Q: What does HSE06+D3(BJ) give for Hf2Zr2VS10 [C2/m]?
A: The theoretical widest gap near the Fermi level is 0.924 eV, the theoretical gap between filled and empty levels is 0.924 eV and the largest spin moment on one atom is 1.089 μB.

Task: estimate the r²SCAN50 result for F at the O position (site 2 of 2) in KH4MnO2Cl3 [P-1] (site fraction 1/8).
Answer: theoretical widest gap near the Fermi level 4.584 eV, theoretical gap between filled and empty levels 2.827 eV, net spin moment of the cell 19 μB and largest spin moment on one atom 4.503 μB

Task: estimate the HSE06 hybrid DFT result for Hg substituting for Cd (site 1 of 3) in MgCd3Zn2O6 [Cm] (1 in 6).
Answer: theoretical widest gap near the Fermi level 1.623 eV and theoretical gap between filled and empty levels 1.623 eV

Q: What does DFT (PBEsol) give for NaAgTl2F6 [R3]?
A: The theoretical widest gap near the Fermi level is 1.771 eV and the theoretical gap between filled and empty levels is 1.771 eV.

Q: What does DD-RSH-CAM give for neutral C at an interstitial site in TiRuO3 [R-3] (40-atom host supercell)?
A: The theoretical widest gap near the Fermi level is 1.754 eV and the theoretical gap between filled and empty levels is 1.754 eV.

Q: What does HSE06 hybrid DFT give for Cd3Hg4Te7 [Cm]?
A: The theoretical widest gap near the Fermi level is 0.514 eV and the theoretical gap between filled and empty levels is 0.514 eV.

Q: What does AK13 give for a neutral Zn-on-Cd antisite in MgCdZn4S6 [R3m] (48-atom cell)?
A: The theoretical widest gap near the Fermi level is 3.393 eV and the theoretical gap between filled and empty levels is 3.393 eV.

Q: What does HSE06 hybrid DFT give for Bi substituting for V in HfVO4 [C2/m] (1 in 6)?
A: The theoretical widest gap near the Fermi level is 2.398 eV, the theoretical gap between filled and empty levels is 2.398 eV, the net spin moment of the cell is 4 μB and the largest spin moment on one atom is 0.804 μB.

Q: What does optB86b-vdW give for Hf at the Y position in perovskite YGaO3 (25% Hf-doped)?
A: The theoretical widest gap near the Fermi level is 3.552 eV and the theoretical gap between filled and empty levels is 0.000 eV.

Task: estimate the HSE06 hybrid DFT result for a neutral P vacancy (site 2 of 4) in InAl4P4As [Imm2] (30-atom cell).
Answer: theoretical widest gap near the Fermi level 0.790 eV

Task: estimate the HSEsol result for wurtzite GaP.
Answer: theoretical widest gap near the Fermi level 2.152 eV and theoretical gap between filled and empty levels 2.152 eV
Experiment gives GaP (P63mc) a band gap of 2.19 eV (nanostructure, film, 10 K, photoluminescence excitation).

Task: estimate the HSE06 hybrid DFT result for a neutral S vacancy (site 3 of 3) in Zn8S3Te5 [Pm] (32-atom cell).
Answer: theoretical widest gap near the Fermi level 1.205 eV and theoretical gap between filled and empty levels 1.205 eV